Simulation summary

| Formula | Symmetry | experimental value | Method | Volume [Å³/atom] |
|---|---|---|---|---|
| K₅As₄ | C2/m | - | r2SCAN+rVV10 | 31.4 |
| InAsO₄ (indium arsenate) | C2/m | - | r2SCAN+rVV10 | 13.2 |
| HfCo₂Ge | Pnma | - | r2SCAN meta-GGA | 14.1 |
| Sn₂AlPt₂NiZr₃Li | Imm2 | - | DFT (PBEsol) | 18.3 |
| Be₂CaN₂ | P2₁/c | Be2CaN2 (I4/mcm): volume = 10.64 Å³/atom (diffraction) | HSEsol | 10.7 |
| HfY₁₄CaON₁₅ | P4/mmm | - | r2SCAN+D4 | 14.3 |
| trigonal barium disilicide | P-3m1 | volume = 25.20 Å³/atom (diffraction) | r2SCAN meta-GGA | 25.5 |
| Ga₃Co | Cmmm | Ga3Co (P42/mnm): volume = 15.60 Å³/atom (diffraction) | r2SCAN meta-GGA | 15.6 |
| Hf₄Y₂BaSe₁₂ | P-31m | - | r2SCAN+rVV10 | 28.8 |
| OsPdO₄ | Cmmm | - | r2SCAN meta-GGA | 10.9 |
| MgBiAsIBr | R3m | - | HSE06+D3 | 29.4 |
| In₄Co₃Cs | R-3m | - | r2SCAN+rVV10 | 23.5 |